{"formula": "ScZn3", "sg": "No. 194", "xc": "PBEsol", "phonon-limited resistivity at 300 K [μΩ cm]": 22.2}
{"formula": "Ta7Ir", "sg": "No. 139", "xc": "r2SCAN", "lowest optical phonon at the zone centre (negative if imaginary) [cm⁻¹]": 109.6}
{"formula": "Ba2ZrGeO6", "sg": "No. 123", "xc": "HSE06", "volume [Å³ per atom]": 13.4}
{"formula": "NiSnSb", "sg": "No. 166", "xc": "PBEsol", "elastic constant C33 [GPa]": 102.2, "elastic constant C44 [GPa]": 37.66, "Drude plasma energy (mean over directions) [eV]": 5.613, "Drude plasma energy (in the basal plane) [eV]": 5.386, "Drude plasma energy (along c) [eV]": 6.041, "resistivity times mean free path, ρλ (mean over directions) [10⁻¹⁶ Ω m²]": 11.38}
{"formula": "MoSiGe", "sg": "No. 153", "case": "pressure: 9 GPa", "xc": "LDA", "volume [Å³ per atom]": 13.2}
{"formula": "Hf3Ti2SSe9", "sg": "No. 156", "xc": "r2SCAN+rVV10+SOC", "computed band gap [eV]": 0.00}
{"formula": "LaY2F3At6", "sg": "No. 8", "xc": "rVV10", "remark": "without LO-TO splitting", "highest zone-center phonon [cm⁻¹]": 263}
{"formula": "Li3NbS4", "sg": "No. 215", "xc": "PET-OMat-S+D3(BJ) (machine-learned potential)", "formation energy [eV per atom]": -1.15}
{"formula": "β-cristobalite-type germanium(IV) oxide", "sg": "No. 122", "xc": "WC", "volume [Å³ per atom]": 16.1, "expt.": "GeO2 (P42/mnm): volume = 9.20 Å³/atom (diffraction)"}
{"formula": "LiI", "sg": "P63mc", "xc": "HSE06", "volume [Å³ per atom]": 32.8, "expt.": "LiI (Fm-3m): volume = 27.00 Å³/atom (diffraction)"}
{"formula": "PbBi2S4", "sg": "No. 166", "xc": "rVV10", "hole mass (harmonic mean over directions) [m_e]": 0.418, "shear modulus (Hill average) [GPa]": 23.87, "Young's modulus (Hill average) [GPa]": 60.09, "elastic constant C11 [GPa]": 90.90, "elastic constant C12 [GPa]": 27.49}
{"formula": "SnGe", "sg": "No. 51", "xc": "WC", "density of states within about 0.2 eV of the Fermi level [states/eV per atom]": 0.103}
{"formula": "CrB-type YGe", "case": "uniaxial strain ∥ [100]: -3.6%, transverse dimensions constant", "xc": "PBEsol", "remark": "without LO-TO splitting", "highest zone-center phonon [cm⁻¹]": 225}
{"formula": "ZnAl2Se4", "sg": "P-42m", "case": "+1.5% uniaxial strain along [110]", "xc": "SevenNet-l3i5 (machine-learned potential)", "volume [Å³ per atom]": 24.8, "expt.": "unstrained ZnAl2Se4 (I-4): volume = 23.58 Å³/atom (diffraction)"}
{"formula": "RbInS2", "sg": "No. 119", "xc": "PET-OMAD-S (machine-learned potential)", "formation energy [eV per atom]": -0.93}
{"formula": "LiCu2BiS4", "sg": "I-42m", "case": "+1.5% biaxial strain in the (001) plane", "xc": "HSE06", "volume [Å³ per atom]": 21.3}
{"formula": "dihafnium nitride", "sg": "No. 166", "xc": "PBEsol", "volume [Å³ per atom]": 15.2}
{"formula": "10H-carborundum", "sg": "No. 156", "case": "-0.5% equibiaxial strain in (10-10)", "xc": "PBEsol", "lowest optical phonon at the zone centre (negative if imaginary) [cm⁻¹]": 89.44, "mean electronic relative permittivity": 7.166, "long-wavelength refractive index (mean over directions)": 2.677, "expt.": "unstrained SiC (3C, F-43m): electronic permittivity = 6.52 (index squared extrapolated to zero photon energy, refractive index extrapolation); unstrained SiC (wurtzite, P63mc): refractive index = 2.648 (at 589.5 nm)"}
{"formula": "Ca2Al2Se5", "sg": "No. 164", "xc": "rVV10", "lowest optical phonon at the zone centre (negative if imaginary) [cm⁻¹]": 37.47}
{"formula": "SrFeCoSi2", "sg": "No. 119", "case": "+0.75% equibiaxial strain in (001)", "xc": "HSE06", "remark": "without LO-TO splitting", "highest zone-center phonon [cm⁻¹]": 426}
{"formula": "Y4AsP2Se", "sg": "No. 10", "case": "-1.5% equibiaxial strain in (001)", "xc": "HSE06", "density of states within about 0.2 eV of the Fermi level [states/eV per atom]": 0.194, "energy relative to the unstrained cell [meV/atom]": 5.653, "mean in-plane stress, positive in tension [GPa]": -2.602}
{"formula": "Al2Ga2NAs3", "sg": "No. 8", "xc": "r2SCAN", "volume [Å³ per atom]": 19.2}
{"formula": "In3Al2As5", "sg": "No. 160", "xc": "PBEsol", "computed band gap [eV]": 0.20}
{"formula": "RhCu5", "sg": "No. 65", "case": "+3.6% shear, axes [100] and [001]", "xc": "PBEsol", "computed band gap [eV]": 0.00}
{"formula": "Sr4Sc4In3Ga", "sg": "I4mm", "xc": "HSE06", "volume [Å³ per atom]": 31.7}
{"formula": "MoW2N3", "sg": "No. 155", "xc": "r2SCAN-L", "volume [Å³ per atom]": 10.3}
{"formula": "Cs4TlF5", "sg": "No. 79", "xc": "PBEsol", "elastic Debye temperature [K]": 156.9}
{"formula": "Pb2GeSiO8", "sg": "No. 12", "xc": "SevenNet-0+D3(BJ) (machine-learned potential)", "bulk modulus [GPa]": 188}
{"formula": "Mg2Ge2PN3", "sg": "No. 5", "xc": "PBEsol", "bulk modulus [GPa]": 118}
{"formula": "Ba2Bi3", "sg": "No. 71", "case": "under biaxial strain of +2% in the (001) plane, other dimensions fixed", "xc": "MACE-MPA-0 (machine-learned potential)", "lowest optical phonon at the zone centre (negative if imaginary) [cm⁻¹]": 34.70}
{"formula": "WMoIrRu", "sg": "No. 47", "xc": "LDA", "computed band gap [eV]": 0.00}
{"formula": "ZrPt2S2Te4", "sg": "No. 156", "xc": "HSE06", "computed band gap [eV]": 0.00}